DFT results

* Na2AgPO4 [I-42m]: HSEsol computed minimum direct band gap 4.315 eV
* Ca3Zn4 [Immm]: PBEsol frequency of the lowest Γ-point optical mode (negative values denote imaginary frequencies) 65.91 cm⁻¹
* Y5Cu4Ga [P4/mmm], (110) surface, 9.7 Å film: r²SCAN average nearest-neighbor distance 2.844 Å, z_max − z_min of the slab's atomic positions 7.521 Å, shortest nearest-neighbor distance 2.789 Å
* Zr2Al2Si2C5 [R-3m], Ga dopant on an Al site (Ga(Al)), 25% Ga doping: HISS DOS within ~0.4 eV of E_F 0.093 states/eV per atom
* YSc4Pd5 [P4/mmm]: SOGGA (remark: doubtful: it includes the strain energy of another functional's geometry) formation energy -0.8 eV per atom
* Yb3Cu4Si4 [C2/m], As substituting for Si (6-fold site), 1 in 12: MACE-MPA-0 (machine-learned potential) substitution energy -0.8 eV
* RuP3 (001) [P-1], d_slab = 3.6 Å: r²SCAN average nearest-neighbor distance 2.227 Å, z_max − z_min of the slab's atomic positions 3.050 Å, shortest nearest-neighbor distance 2.223 Å
* Hf2TiNbSi8 [C222], Ta dopant on a Hf site (Ta(Hf)), 1 of 8 replaced: PBEsol DOS within ~0.4 eV of E_F 0.257 states/eV per atom
* cassiterite (SnO2), Te dopant on a Sn site (Te(Sn)), 1 of 8 replaced: r2SCAN+rVV10 substitution energy 3.6 eV
* Ba9In4 (101) [I4/m], d_slab = 10.8 Å: r²SCAN work function φ 2.2 eV
* SmTiGe [I4/mmm]: HISS computed energy gap 0.0 eV
* monazite-type BiPO4: LC-ωPBE computed largest energy gap near the Fermi level 10.80 eV, computed E_LUMO − E_HOMO 10.80 eV; vs experimental value: band gap 4.49 eV (powder, diffuse reflectance)